Calculated properties

At the r2SCAN meta-GGA level, Ni on the Ag site (site 3 of 4) in Ag2Cu3In in P3m1 (1 in 16) shows an electronic DOS in a window of about ±0.4 eV centered on the Fermi energy of 0.316 states/eV per atom.
At the mBEEF level, a neutral W-on-Ti antisite defect in WTi2VO8 in Cmmm (24-atom cell) (remark: not the ground state) shows an electronic DOS in a window of about ±0.4 eV centered on the Fermi energy of 0.338 states/eV per atom, a degree of spin polarisation around E_F of 58.35 %, a net magnetic moment of the simulation cell (spin only) of 7.996 μ_B and a highest spin moment of any atom of 2.279 μ_B.
At the PBEsol+SOC level, Ta on the Ag site in delafossite AgAlO2 in R-3m (1 in 7) shows a net magnetic moment of the simulation cell (spin only) of 1.99 μ_B and a highest atom-resolved orbital moment m_L in absolute value of 0.115 μ_B.
At the r²SCAN+rVV10 level, the Cs2Ni3S4 (110) surface in Fmmm (5.0 Å film) shows a highest spin moment of any atom of 0.809 μ_B.
According to r2SCAN meta-GGA, NbCo2Cu in Fm-3m has an electronic DOS in a window of about ±0.2 eV centered on the Fermi energy of 0.340 states/eV per atom and a mean carrier speed at the Fermi energy of 3.370 10⁵ m/s.
At the DFT (PBEsol) level, a neutral Br vacancy in NaCaClBr2 in Cmcm (30-atom cell) shows a net magnetic moment of the simulation cell (spin only) of 1 μ_B and a highest spin moment of any atom of 0.073 μ_B.
According to HSE06 hybrid DFT, LaLu3O6 in Cm has a volume per atom of 13.9 A^3/atom.
At the DFT (PBEsol) level, NaLi3Au4Br8 in R-3m shows a volume per atom of 27.7 A^3/atom.
According to MACE-MPA-0 (machine-learned potential), Mg3Y3Ir2Au in P-62m has an elastic modulus C44 of 49.96 GPa, a ν (Hill average) of 0.310, an isotropic aggregate V_P of 4.107 km s⁻¹, an isotropic aggregate V_S of 2.155 km s⁻¹ and a Debye characteristic temperature from elastic data of 258.7 K.
At the DFT-LDA level, a neutral Ga vacancy defect (site 3 of 4) in InGa4As4Sb in Cm (30-atom cell, from the pure elements) shows a formation enthalpy of 3.02 eV.
At the r²SCAN+SOC level, the (001) surface of Ta5NbMo6 in Immm (6.8 Å film) shows an electronic DOS in a window of about ±0.2 eV centered on the Fermi energy of 1.015 states/eV per atom.
At the DSH+SOC level, Mg6La3Zn3AsP8 in P-62m (middle pair) shows a theoretical width of the largest electronic gap close to E_F of 1.097 eV and a theoretical E_LUMO − E_HOMO of 1.097 eV.
According to r2SCAN meta-GGA, a neutral Ti vacancy defect in TiV3 in Fm-3m (32-atom cell) has an average outward relaxation of the first-neighbor shell around the defect of -0.268 Å and a maximum change in position of a host atom of 0.268 Å.
According to HSE06 hybrid DFT, the Ta2WN3 (11-20) surface in P-6m2 (5.8 Å film) (remark: doubtful: it includes the strain energy of another functional's geometry) has a surface energy per unit area of 2.81 J m⁻².
According to MACE-MPA-0 (machine-learned potential), Au on the Ni site in ScNi2Al3 in P63/mmc (1 in 16) has a substitutional energy of 0.28 eV.
At the SevenNet-l3i5 (machine-learned potential) level, a neutral Al vacancy defect in PtCu2Al in P4/mmm (32-atom cell, from the pure elements) shows a formation enthalpy of 2.23 eV.
At the BEEF-vdW level, the (101) surface of BaScAu in P4/nmm (12.1 Å film) shows an E_vac − E_F of 3.20 eV.
At the r2SCAN meta-GGA level, the MgScPd4Ga2 (10-10) surface in R-3m (6.4 Å film) shows an electronic DOS in a window of about ±0.2 eV centered on the Fermi energy of 0.474 states/eV per atom.
At the HSE06 hybrid DFT level, Lu substituting for Ta in wolframite-type GaTaO4 in P2/c (1 in 8) (remark: doubtful: two programs disagree under PBEsol) shows a net magnetic moment of the simulation cell (spin only) of 2 μ_B.
According to HSE06 hybrid DFT, Sr substituting for Ca in scheelite-type CaMoO4 in I41/a (1 in 4) has a theoretical width of the largest electronic gap close to E_F of 4.970 eV and a theoretical E_LUMO − E_HOMO of 4.970 eV. As measured, undoped CaMoO4 (tetragonal scheelite, I41/a) has a band gap of 4.5 eV (single crystal, optical absorption).
According to r2SCAN meta-GGA, a neutral Ge-on-Pd antisite in PtPdGe4 in R-3m (24-atom cell, from the pure elements) has a formation enthalpy of 1.92 eV.
At the MS-B86bl level, a (100) slab of Mg4PdAl (about 10 Å thick) shows an E_vac − E_F of 3.45 eV.
According to r2SCAN meta-GGA, the Zr4CuSe4S4 (001) surface in F-43m (15.6 Å film) has a ⟨d_NN⟩ of 2.501 Å, a distance between the top and bottom atomic planes of the slab of 13.35 Å and a smallest interatomic separation of 2.324 Å.
At the r²SCAN+rVV10 level, Pd on the Nb site in Nb3Rh in Pm-3n (1 in 24) shows an electronic DOS in a window of about ±0.4 eV centered on the Fermi energy of 0.829 states/eV per atom.
According to r2SCAN meta-GGA, Nb2WCu2Al4 in Cm has a density of 7.461 g/cm3, a ⟨d_NN⟩ of 2.521 Å, a unit-cell parameter a of 9.423 Å, a b of 4.210 Å, a c-axis lattice parameter of 7.930 Å and a β (conventional cell) of 121.2 degrees.
According to PET-MAD-S 1.6 (machine-learned potential), Ti3GaC in C2/m has a bulk modulus B_0 of 129 GPa.
According to rVV10, an atomically thin sheet of SnPt3S8 in P2/m (3 layers) has a cleavage energy of 0.46 J m⁻².
According to BLYP, Ba3Mg6CuAg2In3 in Fmm2 has an electronic DOS in a window of about ±0.4 eV centered on the Fermi energy of 0.661 states/eV per atom.
At the r2SCAN meta-GGA level, Ta5W6Mo in Immm shows a theoretical E_g of 0.00 eV.
At the optB88-vdW level, the Rh5Pt3 (110) surface in P4/mmm (7.7 Å film) (remark: doubtful) shows an electronic DOS in a window of about ±0.2 eV centered on the Fermi energy of 1.674 states/eV per atom.
According to PBEsol+DMFT, MnIr2Co in P4/mmm has a highest long-lived on-site d-electron moment in the paramagnetic (PM) phase of 2.674 μ_B and a max. d-shell μ_inst of 3.121 μ_B.
According to r2SCAN meta-GGA, Cl on the O site (site 3 of 4) in AsNbO4 in Pc (1 in 16) (remark: doubtful) has a theoretical width of the largest electronic gap close to E_F of 1.841 eV.